GGA-PBEsol run on Ga5P2As2Sb (space group I-4m2), (100) surface, 6.0 Å film finished: mean distance to the nearest neighbour = 2.418 Å, distance between the film's outermost nuclei = 4.885 Å, shortest distance between two atoms = 2.336 Å
LDA run on BiSbS3 (space group No. 2), neutral vacant Sb site (Va(Sb)), 30 atoms per supercell, pure elements as reference (remark: doubtful: it includes the strain energy of another functional's geometry) finished: formation energy = 3.01 eV
r²SCAN run on ScSbSeTe2, neutral Se antisite on the Sb site (Se(Sb)) in a sheet, supercell of 35 atoms (remark: doubtful) finished: work function = 5.39 eV
MACE-MPA-0 (machine-learned potential) run on PdAuSn8 (space group C2), Bi substituting for Sn (site 1 of 2), 1 in 24 finished: substitution energy = 0.14 eV
r²SCAN run on Hf2Ti3CN4 (space group No. 160), B at the N position (B(N)) (site 3 of 4), B doping level: 25% (remark: doubtful: the average over energy may be far from the value at the Fermi level itself, and can even change the other way) finished: density of states within about 0.4 eV of the Fermi level = 0.350 states/eV per atom
HSE06@PBE run on monoclinic KO3Cl finished: computed widest gap near the Fermi level = 7.276 eV, computed gap between filled and empty levels = 7.276 eV; vs experiment: band gap = 8.0 eV (reflection and photoemission yield spectra)
GGA-PBE run on ordered Mg0.5Zn0.5O (space group No. 166), neutral vacant O site (Va(O)) (next to 6 Zn), 32 atoms per supercell, pure elements as reference finished: formation energy = 4.02 eV
vdW-DF-cx run on Cu2ScGaO4 (copper scandium gallium oxide) (space group No. 164), Ti at the Ga position (Ti(Ga)), 1 of 4 replaced finished: substitution energy = -2.36 eV
r²SCAN run on lautite (CuAsS), (100) face, thickness t = 11.3 Å finished: electron affinity = 4.12 eV
SCAN run on Chevrel-phase Mo6TlSe8 finished: density of states within about 0.4 eV of the Fermi level = 0.437 states/eV per atom
GGA-PBEsol run on HfZrTi2N4O2 (space group P1) (remark: doubtful: it includes the strain energy of another functional's geometry) finished: formation energy = -2.12 eV per atom
AM05 run on Zr2N (space group P42/mnm), Nb substituting for Zr, 6.25% Nb finished: density of states within about 0.4 eV of the Fermi level = 0.488 states/eV per atom